crystal & symmetry & case & observed & functional & calculated energy gap [eV] \\
\hline
In3GaSe3S & P3m1 & +1.6% biaxial strain in the (0001) plane, other dimensions held & - & r2SCAN+D3(BJ) & 0.55 \\
In$_{2}$SbCl & Pmn2$_{1}$ & -2% uniaxial strain along [010] & - & HSE06@PBE & 0.47 \\
TiHf$_{2}$S$_{5}$Se & - & 2D form & - & HSE06 hybrid DFT & 1.24 \\
CdLi$_{2}$Ge & P-6m2 & - & - & SCAN & 0.00 \\
MoZrCN & P3m1 & +3% uniaxial strain along [0001] & - & r2SCAN meta-GGA & 0.00 \\
TiZrBa$_{2}$O$_{6}$ & P4mm & on the lattice of Pb2ZrTiO6 & unstrained TiZrBa2O6 (alloy, Pm-3m): band gap = 3.3 eV (diffuse reflectance) & DFT (PBE) & 1.85 \\
Pb$_{2}$SSe & R-3m & - & PbS0.5Se0.5 (alloy, Fm-3m): band gap = 0.33 eV (300 K) & PBE0@PBE & 1.09 \\
zinc-blende GaAs & F-43m & -0.8% biaxial strain in the (001) plane & unstrained GaAs (sphalerite, F-43m): band gap = 1.42 eV (298 K) & GLLB-SC & 0.62 \\